Simulation summary

## Ni2LaAs2 (#139)
HSEsol results
V/N: 16.4 Å³/atom

## Ni2CoAu3O6 (#12)
r2SCAN+rVV10 results
remark: not the ground state
V/N: 11.1 Å³/atom

## HgCd2Mg3S6 (#156)
PET-OMat-S (machine-learned potential) results
V/N: 24.8 Å³/atom

## ZnNb4GeC2 (#187)
GGA-PBEsol results
V/N: 14.2 Å³/atom

## Al4CuTi (#38)
r2SCAN+rVV10 results
V/N: 14.7 Å³/atom

## BaCaZn2Cd2 (P-3m1)
PET-OMat-S (machine-learned potential) results
V/N: 28.1 Å³/atom

## Sb2S3 (#14)
rVV10 results
V/N: 26.6 Å³/atom
observed: Sb2S3 (Pnma): volume 24.25 Å³/atom (diffraction)

## InSb2Te (#2)
GGA-PBEsol results
V/N: 29.4 Å³/atom

## Ga2NAs (R3m)
GGA-PBEsol results
V/N: 16.7 Å³/atom

## CuPt2Ir (#47)
r2SCAN meta-GGA results
V/N: 14.2 Å³/atom

## Ca2S3O3 (C2)
GGA-PBEsol results
V/N: 16.9 Å³/atom

## MgHgSe2 (I-42d), +2% uniaxial strain along [001]
GGA-PBEsol results
V/N: 27.5 Å³/atom

## AgCoLaSi2 (#22)
r2SCAN meta-GGA results
V/N: 18.2 Å³/atom

## BiSc4Sb3Te4 (#107)
HSE06 hybrid DFT results
V/N: 27.2 Å³/atom

## Zn2CdMg3S6 (#156)
GGA-PBEsol results
V/N: 21.8 Å³/atom

## Cu2TeF6 (#148)
rVV10 results
V/N: 12.9 Å³/atom